## 8H-carborundum (space group P6₃mc), uniaxially strained by +1% along [1-100], zero transverse strain
HSE06@PBE results
calculated minimum direct band gap: 3.857 eV
experimental value: unstrained SiC (3C, F-43m): smallest direct gap 6.0 eV (298 K)

## ordered In₀.₅Ga₁.₅O₃ (space group Cm)
MACE-MPA-0+D3(BJ) (machine-learned potential) results
volume per atom: 11.9 Å^3/atom

## SrNiOTe (space group Cmcm)
PBEsol results
E_f: -1.15 eV/atom

## SnSi₂O₆ (space group C222)
r2SCAN results
electron effective mass m*: 0.62 m₀

## BiGaO3 (space group R-3c)
PBE results
electron effective mass m*: 0.45 m₀

## NaLiPNbS₆ (space group R3)
PBE results
volume per atom: 24.5 Å^3/atom

## PtNiGeSi (space group Pmn2₁), strained +2.25% in shear between [100] and [010]
PBEsol results
average nearest-neighbor distance: 2.361 angstrom
distance from silicon to the closest atom in its first coordination shell: 2.330 angstrom
maximum first-shell Si–neighbour separation r_max: 2.861 angstrom

## TiSiC₂ (space group P3m1), uniaxially strained by -0.8% along [1-100]
MACE-MPA-0 (machine-learned potential) results
volume per atom: 11.9 Å^3/atom

## R-diniobium pentoxide, uniaxially strained by +1% along [010]
PBEsol results
volume per atom: 14.0 Å^3/atom
experimental value: unstrained Nb2O5 (C2/m): volume 14.64 Å³/atom (diffraction)

## ordered MoSi₁.₅Ge₀.₅ (space group Amm2)
PET-OMAD-S (machine-learned potential) results
volume per atom: 13.7 Å^3/atom

## Li₂Cr₃TeO₈ (space group R-3m), +2.25% isotropic strain within the (10-10) plane
PET-OMat-S (machine-learned potential) results
volume per atom: 11.7 Å^3/atom

## KLaZr₂O₆ (space group Amm2)
SevenNet-0+D3(BJ) (machine-learned potential) results
remark: without LO-TO splitting
highest-frequency Γ mode without LO–TO splitting: 753 1/cm

## IrO2 (space group P42/mnm), -0.75% biaxial strain in the (001) plane
PBE results
mean density of states in a window of roughly ±0.2 eV centred on E_F: 0.472 states/eV per atom

## half-Heusler TaFeSb
WC results
hole effective mass (harmonic mean over directions): 0.932 m₀

## GeV3C3Sn (space group Pmm2)
LDA results
mean density of states in a window of roughly ±0.2 eV centred on E_F: 0.588 states/eV per atom

## sodium monoxide (space group Pnma), uniaxially strained by +3% along [100]
PBE+D3(BJ) results
calculated minimum direct band gap: 1.737 eV

## Au3Ag5 (space group Pm), -1% uniaxial strain along [100]
EAM (force field) results
elastic strain energy: 0.382 meV/atom
stress along the uniaxial loading direction (positive for tension): -0.718 GPa

## Ni3AlBi (space group P-6m2)
PBE results
E_f: 0.00 eV/atom

## ordered W₀.₅Mo₀.₅O₂ (space group Cmmm)
LDA results
remark: doubtful: it includes the strain energy of another functional's geometry
E_f: -2.27 eV/atom

## ordered Zn₃Ga₀.₅Al₁.₅O₆ (space group Cm), +2% isotropic strain within the (001) plane
r2SCAN results
electron effective mass m*: 0.28 m₀

## ordered Si₀.₅Ge₀.₅O₂ (space group P1), ordered P1 structure with 50% unlike-atom pairs
PBEsol results
volume per atom: 15.7 Å^3/atom

## CuIn₄GaS₈ (space group F-43m)
rev-vdW-DF2 results
remark: doubtful: it includes the strain energy of another functional's geometry
E_f: -0.65 eV/atom

## Mg2AlTaO6 (space group Fm-3m)
PBEsol results
E_f: -2.57 eV/atom

## ordered Sn₀.₅Ge₀.₅O₂ (space group Cmmm), at the lattice parameters of TiGeO₄
PBEsol results
ε_s: 11.8

## ordered Hf₀.₅Zr₀.₅O₂ (space group Pc), +1.5% isotropic strain within the (010) plane
LDA results
calculated minimum direct band gap: 3.954 eV

## WSTe (space group P-6m2)
r2SCAN results
remark: doubtful: it includes the strain energy of another functional's geometry
E_f: -0.39 eV/atom

## In₄BP₅ (space group Cm)
r2SCAN results
hole effective mass (harmonic mean over directions): 0.171 m₀

## CuAuRe₂O₈ (space group I-4)
HSE06 results
calculated minimum direct band gap: 1.856 eV

## Ti₂GaSi (space group P6₃/mmc)
PBEsol results
mean density of states in a window of roughly ±0.2 eV centred on E_F: 0.578 states/eV per atom

## NaSrIn₃P₄ (space group P-43m)
PBE+D4 results
remark: doubtful; without LO-TO splitting
highest-frequency Γ mode without LO–TO splitting: 368 1/cm

## Al2AsP (space group P3m1)
HSE06@PBE results
calculated E_gap: 1.93 eV

## half-Heusler TiCoAs, strained +3% in shear between [001] and [110]
PET-OMAD-S (machine-learned potential) results
elastic strain energy: 3.550 meV/atom
tangential stress: 2.634 GPa